[HSE06+BSE] triclinic C6H8B2Se4 in P-1, #2: binding energy E_b of the lowest-energy direct exciton = 0.832 eV, photon energy of the first optically allowed exciton resonance = 2.425 eV
[rigid-ion Morse (force field)] rhombohedral BaAl2ZrO6 in R32, #155: lowest zone-centre optic mode frequency (negative when imaginary) = -228.5 cm-1
[PBEsol] Cu2CrSiSe4 in Pmn21: magnetic moment = 0.50 μ_B/atom
[PBEsol] argyrodite Li6PO5Br: a-axis length = 8.272 Å, volumetric mass density = 2.728 g/cm³, mean distance to the closest neighbouring atom = 1.860 Å; vs lab value: a = 8.297 Å (X-ray diffraction)
[rev-vdW-DF2] monoclinic Sb2Ga2SSe5 in Cm, #8, -1.5% uniaxial strain parallel to [001]: volume = 24.3 Å^3/atom
[PBEsol] ZrV2Te4 in C2/m (remark: not the ground state): calculated VBM–CBM gap = 0.00 eV
[SevenNet-l3i5 (machine-learned potential)] trigonal CoAuCu4Sn6 in P-3m1, #164, 5 GPa: volume = 18.5 Å^3/atom
[optPBE-vdW] Sb4Te3 in R-3m, -1.5% biaxial strain in the (0001) plane: strain energy E_s = 3.151 meV atom⁻¹, average in-plane stress (σ_xx + σ_yy)/2 (tensile > 0) = -0.991 GPa